Simulation summary

With PBEsol, we obtain for Ba₂PI (space group R3̄m, no. 166) a lowest q = 0 optical phonon frequency ν_opt (minus sign if imaginary) of 57.51 1/cm, a κl,avg (300 K) of 1.627 W/(m·K), a lattice thermal conductivity κ⊥ (normal to c) at 300 K of 1.843 W/(m·K), a lattice thermal conductivity parallel to c (300 K) of 1.194 W/(m·K) and an average lattice thermal conductivity of the isotopically pure crystal at 300 K of 1.629 W/(m·K).
Calculations on PdNb₃ (space group Pm3̄n, no. 223) with HSE06 yield a DOS within ~0.2 eV of EF of 0.882 states/eV per atom, a Hill shear modulus of 84.87 GPa, an E_Hill of 223.5 GPa, a stiffness matrix element C11 of 386.1 GPa, a stiffness matrix element C12 of 111.5 GPa and a stiffness matrix element C44 of 60.86 GPa.
With LDA, we obtain for CoSn-type InNi a DOS within ~0.2 eV of EF of 0.526 states/eV per atom.
Calculations on Cu₂Mg₂Sr₃As₄ (space group P3̄m1, no. 164) with LAK (remark: doubtful: it includes the strain energy of another functional's geometry) yield a ΔHf of -0.95 eV per atom.
In experiments on Al2SiO5 (sillimanite, Pnma), the formation enthalpy is -2589.1 kJ/mol (298 K). With WC, we obtain for Al₂SiO₅ (space group Cmcm, no. 63) (remark: doubtful: it includes the strain energy of another functional's geometry) a ΔHf of -2.89 eV per atom.
With r2SCAN, we obtain for In₇P₂As₂Sb₃ (space group R3m, no. 160) (+2.4% uniaxial strain along [0001]) a unit-cell parameter a of 4.391 Å, a c-axis length of 77.68 Å, a mass density of 5.302 g/cm³, a mean nearest-neighbour (NN) spacing of 2.677 Å, a shortest center-to-vertex distance in the P coordination polyhedron of 2.588 Å and a longest P–neighbour distance in the first coordination sphere of 2.657 Å.
With r2SCAN, we obtain for AlGa₂B₃N₂P₄ (space group Cm, no. 8) (-0.75% biaxial strain in the (001) plane) a lowest q = 0 optical phonon frequency ν_opt (minus sign if imaginary) of 96.83 1/cm.
Calculations on Mo₂Si (space group I4/mcm, no. 140) with PBEsol yield an electron-phonon resistivity at 300 K of 33.6 μΩ·cm.
With PET-OMat-S (machine-learned potential), we obtain for In2AlP2As (space group Cm) an average volume per atom of 25.3 Å^3/atom.
Experiment gives AuTi (Pmma) an ordered moment of 0.15 μB (orthorhombic Pmma, for Ti, neutron diffraction). Calculations on B19 AuTi with MS-B86bl yield a DOS within ~0.2 eV of EF of 0.788 states/eV per atom, a mean magnitude of the group velocity on the Fermi surface of 3.454 10⁵ m/s, a spin polarization near the Fermi level of 12.82 % and a largest atomic spin magnetic moment of 0.838 μB.
Calculations on IrW (space group P4/nmm, no. 129) with PBEsol yield a phonon-limited in-plane resistivity ρab at 300 K of 33.24 μΩ·cm, a phonon-induced electrical resistivity in the c direction at 300 K of 37.90 μΩ·cm, a λep of 0.681 and a conduction-electron mean free path at 300 K of 3.367 nm.
Calculations on Mn₃CrHf₂ (space group R3̄m, no. 166) (+1.5% uniaxial strain along [1-100], other dimensions held) with PBEsol yield a lowest q = 0 optical phonon frequency ν_opt (minus sign if imaginary) of 142.3 1/cm.
With r²SCAN+D3(BJ), we obtain for oxygen (O) (space group P3₂21, no. 154) (remark: without LO-TO splitting) a highest phonon wavenumber at q = 0 (without LO–TO splitting) of 1020 1/cm.
With r2SCAN, we obtain for ZnCd₄S₂Se₃ (space group Imm2, no. 44) a lowest q = 0 optical phonon frequency ν_opt (minus sign if imaginary) of 36.97 1/cm.
Calculations on Li5Ag (space group P-62m) with HSE06 yield a ΔHf of -0.08 eV per atom.
With PBEsol, we obtain for Ga₆Ca₄O₁₃ (space group I4̄3m, no. 217) a ΔHf of -2.32 eV per atom.
With PBEsol, we obtain for AgCuCdSnS4 (space group I-4) a stiffness matrix element C44 of 28.29 GPa, a νH of 0.365, a polycrystalline longitudinal sound velocity of 4.380 km s⁻¹, a transverse elastic wave velocity in the polycrystal of 2.017 km s⁻¹ and a Debye temperature ΘD from the average sound velocity of 240.8 K.
Calculations on LiLuNiSn (space group F-43m) (+1% biaxial strain in the (001) plane) with r2SCAN yield an elastic strain energy of 1.861 meV per atom and an average in-plane normal stress (+ tensile, − compressive) of 1.774 GPa.
With PET-MAD-S 1.6 (machine-learned potential), we obtain for Fr₂SbIBr₄ (space group I4mm, no. 107) (remark: without LO-TO splitting) a highest phonon wavenumber at q = 0 (without LO–TO splitting) of 198 1/cm.
In experiments on SiO2 (P3221), the formation enthalpy is -910.6 kJ/mol, or -3.146 eV/atom (298.15 K, CODATA key value). Calculations on moganite (SiO2) (space group C2/c) with r2SCAN yield a ΔHf of -3.02 eV per atom.
Calculations on AlCu₂Rh (space group F4̄3m, no. 216) with LDA+SOC yield a DOS within ~0.2 eV of EF of 0.428 states/eV per atom and a mean magnitude of the group velocity on the Fermi surface of 6.466 10⁵ m/s.
Calculations on AlAgKF₆ (space group C2, no. 5) with SOGGA yield a ΔHf of -2.52 eV per atom.
Calculations on Sr2CuZn (space group R3m) with HSE06 yield a DOS within ~0.2 eV of EF of 0.581 states/eV per atom and a mean magnitude of the group velocity on the Fermi surface of 6.011 10⁵ m/s.
Calculations on Al₄InSb₅ (space group Imm2, no. 44) with LDA (remark: doubtful) yield an electron band mass of 0.29 mₑ.